With r²SCAN+D3(BJ), we obtain for C14H14N4O6 in P-1 (at 2 GPa) a theoretical Eg (direct) of 2.304 eV. Calculations on CsBe4As3 in P4/mmm (+1.5% uniaxial strain along [001]) with B3PW91 yield a theoretical Eg (direct) of 1.840 eV. With HSE06, we obtain for Sc2CF2 in P-3m1 a theoretical Eg (direct) of 2.385 eV. Calculations on C₁₂H₈N₄O₂ in C2/m with HISS yield a theoretical Eg (direct) of 2.594 eV. With HSE06, we obtain for CdSb2 in I4122 a theoretical Eg (direct) of 0.687 eV. Calculations on Cd4SnSiO8 in P2/m (at 4.5 GPa) with HSE06@PBE yield a theoretical Eg (direct) of 2.405 eV. Calculations on HfPbSiO₅ in C2/c with HSE06 yield a theoretical Eg (direct) of 4.889 eV and a harmonic mean of the directional hole effective masses of 1.123 m₀. With HSE06+D3(BJ), we obtain for C24H16F4I2N2 in P-1 (+1.2% uniaxial strain along [010]) a theoretical Eg (direct) of 4.251 eV and a harmonic mean of the directional hole effective masses of 3.098 m₀. Calculations on C14H12O8S4 in P-1 with rVV10 (remark: doubtful: the cell isn't fully relaxed) yield a theoretical Eg (direct) of 0.753 eV. Calculations on Lu₂O₃ in Cmcm (under biaxial strain of -3% in the (010) plane, other dimensions fixed) with r2SCAN yield a theoretical Eg (direct) of 2.818 eV. In the lab, unstrained Lu2O3 (cubic, Ia-3) shows a band gap of 5.8 eV. With HSE06@PBE, we obtain for LuLaO₃ in P3m1 (uniaxially strained by -1.5% along [112̄0]) a theoretical Eg (direct) of 6.270 eV. Experiment gives unstrained LuLaO3 (perovskite, Pnma) an optical gap of 5.6 eV. With HSE06+D3, we obtain for CS2 in Pbcn a theoretical Eg (direct) of 4.102 eV and a harmonic mean of the directional hole effective masses of 1.365 m₀. Calculations on In₄PAsSb₂ in Aem2 (at 1.5 GPa) with r2SCAN yield a theoretical Eg (direct) of 0.186 eV. Calculations on BiBa₂SbO₆ in R3̄ with GW (G0W0@HSE06) yield a theoretical Eg (direct) of 4.556 eV and a median optical transition energy E_med of 9.272 eV. With WC, we obtain for ordered In₀.₅Al₀.₅As in P3m1 a theoretical Eg (direct) of 0.458 eV. Calculations on VOBr₃ in Aem2 with r²SCAN+D3(BJ) yield a theoretical Eg (direct) of 2.253 eV. With GW (G0W0@PBE), we obtain for ZnHF in Pmn2₁ a theoretical Eg (direct) of 4.951 eV and a median optical transition energy E_med of 8.467 eV. Calculations on Al₅GaB₂N₈ in P3m1 with r²SCANh yield a theoretical Eg (direct) of 4.656 eV. Calculations on ordered Cd₀.₇₅Mg₀.₂₅S in R3̄m with HSE06 yield a theoretical Eg (direct) of 1.814 eV. Calculations on Sn₂Ca₄S₃O₅ in Pm with PBE0-1/3 yield a theoretical Eg (direct) of 3.203 eV. With r²SCAN+rVV10, we obtain for MoSeTe in Cm ((100) biaxial strain, ε = -0.5%) a theoretical Eg (direct) of 0.970 eV. Calculations on C₇H₃ClN₂O₂ in P1̄ (at 3 GPa) with GW (G0W0@HSE06) yield a theoretical Eg (direct) of 5.506 eV. Calculations on Al3N2As in Cmc21 (+1.5% biaxial strain in the (001) plane) with TM yield a theoretical Eg (direct) of 2.035 eV. With HSE06+D3, we obtain for Bi2OS2 in P4/nmm (at 2 GPa) a theoretical Eg (direct) of 1.226 eV. As measured, Bi2OS2 (tetragonal layered, CeOBiS2 type, P4/nmm) at ambient pressure has a band gap of 0.99 eV (powder, diffuse reflectance). Calculations on Mg2YAsO6 in R3 with DD-r²SCANH yield a theoretical Eg (direct) of 7.304 eV. Calculations on C₂₂H₁₂S₄ in P1̄ (at 2 GPa) with LDA yield a theoretical Eg (direct) of 1.485 eV. Calculations on Ga₇P₅Sb₂ in R3m with r²SCAN+D3(BJ) (remark: doubtful: the gap is so narrow that the bands may be crossed or inverted) yield a theoretical Eg (direct) of 0.116 eV. With r2SCAN, we obtain for Hg2Cd4S3Se3 in P3m1 (at 1 GPa) a theoretical Eg (direct) of 0.440 eV. With rMS-RPBEl, we obtain for AlInSrF₆ in P312 (at the lattice parameters of CaInAlF₆) a theoretical Eg (direct) of 4.794 eV. With GW (G0W0@PBE), we obtain for tetragonal BiOBr in P4/nmm a theoretical Eg (direct) of 3.764 eV and a median optical transition energy E_med of 6.991 eV. In the lab, it shows a smallest direct gap of 3.0 eV (293 K, optical absorption). Calculations on Ga₂AlLaO₆ in R3̄ with HSE06 yield a theoretical Eg (direct) of 5.650 eV and a harmonic mean of the directional hole effective masses of 1.551 m₀. Calculations on BiBa₂Sb₃S₈ in Cm with rSCAN yield a theoretical Eg (direct) of 1.525 eV.